Calculated properties

We ran r2SCAN+rVV10 on monoclinic Cu2GeS3 (space group Cc) and found that its lattice parameter a is 6.396 Å, its unit-cell edge length b is 11.168 Å, its lattice parameter c is 6.415 Å and its lattice angle β is 109.03 deg. In experiments on it, a = 5.3 Å (on the paper's own axes).

When MnBr2 (space group P-3m1) is calculated with LAK, the lattice parameter a is 3.924 Å and the lattice parameter c is 6.292 Å. When it is measured, a = 3.868 Å (CdI2 type).

We ran HSEsol on NbSe3 (space group #11) and found that its lattice parameter a is 10.127 Å, its unit-cell edge length b is 3.455 Å, its lattice parameter c is 15.519 Å and its lattice angle β is 109.32 deg.

When α-MnAs (space group P63/mmc) is calculated with LDA, the lattice parameter a is 3.372 Å and the lattice parameter c is 5.543 Å. In experiments on it, a = 3.71, c = 5.691 Å (NiAs type, 293 K).

We ran PBEsol on tetragonal LaC2 (space group #139) and found that its lattice parameter a is 3.891 Å and its lattice parameter c is 6.530 Å. As measured, it has a = 3.934, c = 6.572 Å (diffraction).

We ran BLYP on ReB4 (space group #194) and found that its lattice parameter a is 2.975 Å and its lattice parameter c is 10.862 Å. As measured, it has a = 2.93, c = 10.815 Å (hexagonal, puckered boron layers linked by B2 dumbbells, 300 K, synchrotron powder XRD).

When rocksalt LaN is calculated with PBE+D3, the lattice parameter a is 5.269 Å. As measured, it has a = 5.3 Å (NaCl type).

We ran r2SCAN+D3 on Ni2TiIn (space group Fm-3m) and found that its lattice parameter a is 6.033 Å. As measured, it has a = 6.098 Å (X-ray diffraction).

When FeTbO3 (space group #62) is calculated with r2SCAN+rVV10, the lattice parameter a is 5.597 Å, the unit-cell edge length b is 7.581 Å and the lattice parameter c is 5.263 Å. In experiments on it, a = 5.598, b = 7.642, c = 5.329 Å (powder XRD, on the paper's own axes).

When zincblende GaSb (space group #216) is calculated with PBE, the lattice parameter a is 6.213 Å. Measurements on it find a = 6.096 Å (zincblende, 300 K).

When 2H-SnS2 (space group P-3m1) is calculated with revPBE (remark: it relaxed far from the starting structure), the lattice parameter a is 3.729 Å and the lattice parameter c is 8.588 Å. In the lab, it shows a = 3.65, c = 5.89 Å (CdI2 type).

When Pb3Y5 (space group #193) is calculated with SCAN, the lattice parameter a is 8.999 Å and the lattice parameter c is 6.644 Å.

When LaOs4Sb12 (space group Im-3) is calculated with LAK, the lattice parameter a is 9.509 Å. Measurements on it find a = 9.303 Å (X-ray diffraction).

When Al20Ti2La (space group #227) is calculated with BLYP, the lattice parameter a is 14.979 Å. Measurements on it find a = 14.771 Å (298 K, diffraction).

When PbSiO3 (space group P2/c) is calculated with r2SCAN+rVV10, the lattice parameter a is 11.153 Å, the unit-cell edge length b is 7.001 Å, the lattice parameter c is 12.904 Å and the lattice angle β is 119.65 deg. Experimentally, PbSiO3 (P2/c) has a = 11.195, b = 7.037 Å (single crystal, single-crystal X-ray diffraction, on the paper's own axes).

When defect chalcopyrite Ga2ZnSe4 is calculated with HSEsol, the lattice parameter a is 5.512 Å and the lattice parameter c is 10.822 Å. In experiments on it, a = 5.496, c = 10.99 Å (defect chalcopyrite, 298 K, structure uncertain).

We ran BEEF-vdW on InAlP2 (space group I-42d) and found that its lattice parameter a is 5.739 Å and its lattice parameter c is 11.410 Å.

We ran B3LYP on hcp Ho (space group P63/mmc) and found that its lattice parameter a is 3.632 Å and its lattice parameter c is 5.676 Å. Experimentally, Ho (P63/mmc) has a = 3.58 Å (hexagonal).

When CsTa3O12Se2 (space group #164) is calculated with AM05, the lattice parameter a is 5.549 Å and the lattice parameter c is 10.923 Å. In the lab, it shows a = 5.515, c = 10.571 Å (293 K, diffraction).

When chalcopyrite AlAgTe2 is calculated with B3LYP, the lattice parameter a is 6.500 Å and the lattice parameter c is 12.277 Å. Experimentally, AlAgTe2 (I-42d) has a = 6.296, c = 11.83 Å (chalcopyrite).

We ran PBE on Th2Cu3K3S7 (space group #63) and found that its lattice parameter a is 4.072 Å, its unit-cell edge length b is 14.418 Å and its lattice parameter c is 24.725 Å.

We ran r2SCAN on β-Na2S2 and found that its lattice parameter a is 4.469 Å and its lattice parameter c is 10.222 Å. When Na2S2 (P63/mmc) is measured, a = 4.494, c = 10.228 Å (X-ray rotation and powder photographs).

We ran optB88-vdW on PtSe2 (space group #164) and found that its lattice parameter a is 3.796 Å and its lattice parameter c is 5.133 Å. In experiments on it, a = 3.72, c = 5.06 Å (CdI2 type (C6)).

When alpha-ThSi2-type LaSi2 (space group #141) is calculated with PBEsol, the lattice parameter a is 4.277 Å and the lattice parameter c is 13.803 Å. As measured, LaSi2 (I41/amd) has a = 4.31 Å.